First-principles data

As measured, CdSe (P63mc) has a volume of 28.05 Å³/atom (diffraction). wurtzite cadmium selenide was studied in PBEsol, where its volume equals 28.3 Å³ per atom.

trigonal Nb6CN2 (space group No. 163) was studied in MACE-MPA-0 (machine-learned potential), where its bulk modulus equals 252 GPa.

Within PBEsol, a sheet of SnSb2Te4 is found to have a lattice constant a of 4.291 Å, a mean distance to the nearest neighbour of 3.039 Å, a height between the outermost atoms of 11.02 Å, a shortest distance from Te to its first shell of neighbours of 2.982 Å and a longest distance from Te to its first shell of neighbours of 3.158 Å.

hexagonal ordered Pd2Ge0.5Si0.5 (space group No. 174) was studied in MACE-MPA-0 (machine-learned potential), where its volume equals 15.0 Å³ per atom.

tetragonal Ti2WAl9 (space group No. 123) (-2.4% uniaxial deformation along [001]) was studied in PBEsol, where its density of states within about 0.4 eV of the Fermi level equals 0.603 states/eV per atom.

Within PBE, Fe4Zr2Ge5 (space group Ibam) is found to have a formation energy of -0.32 eV per atom.

Experiment gives Ru2FeSn (Fm-3m) an ordered moment of 3.16 μB (for Fe, 15 K, neutron powder diffraction). Within AM05, L21 Ru2FeSn is found to have an elastic constant C12 of 176.9 GPa, an elastic constant C44 of 117.5 GPa, a largest spin moment on one atom of 3.054 μB, a Poisson's ratio (Hill average) of 0.311, a longitudinal speed of sound in a polycrystal of 5.746 km/s and a transverse speed of sound in a polycrystal of 3.010 km/s.

tetragonal Fe3Co2 (space group No. 139) (+2.25% biaxial strain parallel to (001)) was studied in PBEsol, where its volume equals 11.2 Å³ per atom.